Computed values

tetragonal Pt$_{3}$Al (P4/mbm); HSE03; density of states within about 0.4 eV of the Fermi level: 0.437 states/eV per atom
orthorhombic ScHfZr$_{6}$ (Amm2), neutral Zr-on-Sc antisite defect, 32-atom cell; DFT-r2SCAN; density of states within about 0.4 eV of the Fermi level: 0.875 states/eV per atom
trigonal TlCdSbCl$_{6}$ (11-20) surface (P312), 10.2 Å film; SCAN (remark: doubtful: it includes the strain energy of another functional's geometry); surface energy: 0.15 J/m2
monoclinic BaSeAs$_{2}$O$_{8}$ (C2/m); sX-LDA; calculated band gap: 3.19 eV
trigonal HfTi$_{4}$Se$_{8}$Te$_{2}$ (P-3m1), neutral Ti self-interstitial, 45-atom cell, from the pure elements; rev-vdW-DF2 (remark: doubtful: it includes the strain energy of another functional's geometry); formation energy: -0.84 eV
Zr$_{3}$RhCo$_{2}$Ga$_{3}$, (10-10)-oriented slab, about 12 Å thick (on the ordered crystal's own axes), with Ni for the outermost Co; DFT-PBEsol; work function: 4.07 eV
PtTeSeS3 (P1); PET-OMat-S (machine-learned potential) (remark: doubtful: it includes the strain energy of another functional's geometry); energy of mixing from PtTeSe4 and PtTeS4 in the C2/m structure: 3.712 meV/atom
tetragonal MgZr$_{3}$Co$_{2}$ (101) surface (P4/mmm), 8.8 Å film; DFT-PBEsol; work function: 3.89 eV
orthorhombic Ta$_{4}$Pd (001) surface (Fmmm), 11.1 Å film; HISS (remark: doubtful: it includes the strain energy of another functional's geometry); surface energy: 2.82 J/m2
orthorhombic TiTaCo$_{2}$Ni$_{4}$ (Pmm2); BEEF-vdW; density of states within about 0.4 eV of the Fermi level: 0.905 states/eV per atom; spin polarisation near the Fermi level: -37.76 %; largest spin moment on one atom: 1.133 μB
orthorhombic La$_{4}$Cd$_{2}$Zn$_{2}$Sb$_{3}$PO$_{4}$ (Fmm2); EV93; calculated band gap: 0.67 eV
monoclinic La$_{2}$H$_{4}$BrCl (P2/m); r²SCAN+D3(BJ); volume: 17.9 Å³/atom
orthorhombic Ta$_{14}$MoW (Cmmm); MS1; density of states within about 0.4 eV of the Fermi level: 1.205 states/eV per atom
MgZn2-type ScTc$_{2}$ (10-10) surface, 13.5 Å film; GAM (remark: doubtful: it includes the strain energy of another functional's geometry); surface energy: 2.34 J/m2
rhombohedral InAl$_{3}$PAs$_{3}$ (11-20) surface (R3m), 6.1 Å film; DFT-HSE06; electron affinity: 4.74 eV
rhombohedral SrIrZn$_{2}$ (11-20) surface (R-3m), 10.7 Å film; r²SCAN+rVV10; work function: 3.61 eV
hexagonal TiPdGe (P-62m), Cd incorporated on the Ge sublattice (next to 6 Pd and 3 Ti), 1 in 9; DFT-PBEsol; substitution energy: 1.96 eV
hexagonal Y$_{2}$Pt$_{3}$Cu (P6$_{3}$/mmc), Zr incorporated on the Y sublattice, 1 in 12; r²SCAN+SOC (remark: doubtful: it includes the strain energy of another functional's geometry); substitution energy: 0.87 eV
trigonal Mg$_{6}$Pd$_{2}$Cu (11-20) surface (P-3m1), 9.1 Å film; DFT-PBEsol; surface energy: 0.93 J/m2
tetragonal Nb$_{4}$CrN$_{5}$ (001) surface (I4/m), 8.6 Å film; DFT-HSE06; work function: 2.89 eV
tetragonal Cd$_{3}$SnSe$_{4}$ (100) surface (I-42m), 12.5 Å film; DFT-PBEsol; surface energy: 0.55 J/m2
hexagonal Sc$_{2}$CoAl$_{3}$ (10-10) surface (P6$_{3}$/mmc), 9.1 Å film; DFT-HSE06; density of states within about 0.2 eV of the Fermi level: 0.486 states/eV per atom
tetragonal NbCrN (P4/nmm), Sn incorporated on the Cr sublattice, 1 in 8; PBEsol+DMFT; largest lasting moment of a d shell in the paramagnet: 0.341 μB; largest instantaneous moment of a d shell: 1.974 μB
tetragonal V$_{5}$WRu$_{4}$ (110) surface (P4/mmm), 6.3 Å film; DFT-r2SCAN; mean distance to the nearest neighbour: 2.533 Å; distance between the film's outermost nuclei: 4.350 Å; shortest distance between two atoms: 2.450 Å
ilmenite LiNbO$_{3}$; HSE06+BSE; binding energy of the lowest direct exciton: 0.965 eV; energy of the lowest bright exciton: 4.524 eV; refractive index at 589 nm with excitons: 2.226 [lab value: LiNbO3 (R3c): refractive index 2.286 (single crystal, n0)]
GeS (P63mc), sheet, 2 layers; rVV10 (remark: doubtful); ionization potential: 6.36 eV [lab value: GeS (orthorhombic (GeS-type, Pnma)): ionisation energy 5.7 eV (photoemission)]
Y$_{4}$PtIn$_{3}$, (110)-oriented slab, about 10 Å thick (on the ordered crystal's own axes), with Lu for the outermost Y; DFT-PBEsol; density of states within about 0.2 eV of the Fermi level: 0.757 states/eV per atom
monoclinic Sn$_{3}$GeSe$_{4}$ (Pm), Te incorporated on the Se sublattice (site 1 of 4), 1 in 16; HSEsol; calculated widest gap near the Fermi level: 0.956 eV; calculated gap between filled and empty levels: 0.956 eV
monoclinic Sc$_{5}$CCl$_{8}$ (C2/m), I incorporated on the Cl sublattice (site 2 of 4), 1 in 16; r²SCAN+SOC (remark: doubtful: it includes the strain energy of another functional's geometry); substitution energy: 1.62 eV
Ba2RuZnN (P4/mmm), O substituting for N, 1 in 6; DFT-HSE06; density of states within about 0.4 eV of the Fermi level: 0.446 states/eV per atom
Ta3NbV2C6 (P4mm); DFT-PBEsol; density of states within about 0.4 eV of the Fermi level: 0.449 states/eV per atom
Ta$_{5}$Se$_{2}$, neutral Ta-site vacancy (next to 14 Ta) in a sheet, 28-atom cell; DFT-PBEsol; work function: 3.87 eV